{"formula": "In5P3As2", "sg": "No. 160", "case": "pressurized to 6 GPa", "xc": "PBEsol", "cell parameter a [Å]": 4.102, "lattice parameter c [Å]": 50.27, "density [g cm⁻³]": 5.556, "mean NN distance [Å]": 2.496, "distance from arsenic to the closest atom in its first coordination shell [Å]": 2.540, "distance from As to its farthest first-shell neighbor [Å]": 2.559}
{"formula": "Mg2Zn3O5", "sg": "No. 160", "case": "pressurized to 3 GPa", "xc": "LDA", "conduction-band effective mass [m0]": 0.24}
{"formula": "rhombohedral Sb", "xc": "r²SCAN+D3(BJ)", "remark": "doubtful", "average DOS within approximately ±0.4 eV of the Fermi level [states/eV per atom]": 0.141}
{"formula": "rhombohedral LaGaO3", "case": "starting from the R3c structure", "experiment": "volume 11.91 Å³/atom (diffraction)", "xc": "SevenNet-l3i5 (machine-learned potential)", "V/N [Å³/atom]": 12}
{"formula": "SbNbO4", "sg": "No. 65", "experiment": "SbNbO4 (Pna21): band gap 3.1 eV (powder, diffuse reflectance)", "xc": "PBE", "computed E_g^dir [eV]": 0.492}
{"formula": "γ-TiAl", "sg": "No. 123", "case": "constrained to the TiGa lattice", "experiment": "unstrained TiAl (γ, P4/mmm): Poisson's ratio 0.238", "xc": "PET-OMAD-S (machine-learned potential)", "elastic stiffness c44 [GPa]": 125.9, "Poisson's ratio (Hill)": 0.282, "polycrystalline longitudinal sound velocity [km/s]": 7.180, "polycrystalline shear wave velocity [km/s]": 3.956, "Debye temperature Θ_D from the average sound velocity [K]": 531.0}
{"formula": "zinc-blende BP", "experiment": "volume 11.68 Å³/atom (diffraction)", "xc": "PBE", "V/N [Å³/atom]": 12}
{"formula": "Li2PNbS6", "sg": "R3", "xc": "PBE+D3(BJ)", "remark": "doubtful", "hole conductivity effective mass (directional harmonic mean) [m0]": 1.033}
{"formula": "face-centered cubic Co", "experiment": "saturation moment per atom 1.7 μB (fcc, approximate value)", "xc": "LDA", "magnetic moment per atom [Bohr magnetons per atom]": 1.6}
{"formula": "MoReS2Se2", "case": "sheet, +1.6% biaxial strain in its plane", "xc": "PBE", "workfunction [eV]": 4.3}
{"formula": "Ba2FeTl2O6", "sg": "No. 139", "xc": "r2SCAN", "highest spin moment of any atom [μ_B]": 3.560}
{"formula": "Pt2Ni2GeSi3", "sg": "No. 6", "case": "+0.5% strain applied along the [010] axis", "xc": "PBEsol", "V/N [Å³/atom]": 14}
{"formula": "LaPb3", "sg": "Pm-3m", "xc": "PET-OMat-S (machine-learned potential)", "Voigt–Reuss–Hill shear modulus [GPa]": 17.79, "Young's modulus (Voigt–Reuss–Hill average) [GPa]": 47.06, "elastic stiffness c11 [GPa]": 64.54, "elastic stiffness c12 [GPa]": 34.15, "elastic stiffness c44 [GPa]": 19.76}
{"formula": "Ni", "sg": "Fm-3m", "experiment": "ordered moment 0.6 μB (fcc, for Ni, 0 K, neutron diffraction)", "xc": "PBE", "average DOS within approximately ±0.2 eV of the Fermi level [states/eV per atom]": 1.639, "average Fermi velocity [10⁵ m/s]": 2.874, "spin polarisation of the electronic states near the Fermi level [%]": -78.74, "highest spin moment of any atom [μ_B]": 0.638}
{"formula": "HfZr3S8", "sg": "No. 215", "xc": "PBEsol", "conduction-band effective mass [m0]": 0.36}
{"formula": "GeSi3", "sg": "No. 156", "case": "biaxially strained by +2.4% in the (0001) plane", "xc": "PBE", "out-of-plane strain normal to (0001) [%]": -0.612}
{"formula": "LuInGa2O6", "sg": "No. 164", "case": "biaxially strained by -3% in the (0001) plane", "xc": "HSE06@PBE", "computed VBM–CBM gap [eV]": 4.0}
{"formula": "InAgS", "sg": "Cmme", "xc": "PBE", "enthalpy of formation [eV per atom]": -0.1}
{"formula": "BaCaSb4O12", "sg": "P-31m", "case": "-1.6% biaxial strain in the (0001) plane", "xc": "PBEsol", "out-of-plane strain normal to (0001) [%]": 1.624}
{"formula": "InGa2AlSe6", "sg": "No. 146", "case": "biaxially strained by +1.6% in the (0001) plane", "xc": "PET-MAD-S 1.6 (machine-learned potential)", "E_strained − E_unstrained [meV/atom]": 5.102, "mean in-plane stress σ_∥ (positive = tensile) [GPa]": 2.233}
{"formula": "La2NbVO8", "sg": "No. 82", "xc": "PBEsol", "density [g cm⁻³]": 5.603, "mean NN distance [Å]": 1.902, "cell parameter a [Å]": 5.284, "lattice parameter c [Å]": 11.67, "avg. NN distance at the La site (8 neighbors) [Å]": 2.495}
{"formula": "AlInN2", "sg": "No. 8", "case": "biaxially strained by +1.5% in the (001) plane, cell otherwise fixed", "xc": "PBEsol", "conduction-band effective mass [m0]": 0.15}
{"formula": "Ba2FeNbO6", "sg": "No. 123", "xc": "LDA (VWN)", "remark": "not the ground state", "average DOS within approximately ±0.2 eV of the Fermi level [states/eV per atom]": 0.269, "spin polarisation of the electronic states near the Fermi level [%]": -42.44, "highest spin moment of any atom [μ_B]": 3.253}
{"formula": "HfPtSe4", "sg": "No. 12", "xc": "rev-vdW-DF2", "average DOS within approximately ±0.2 eV of the Fermi level [states/eV per atom]": 0.137}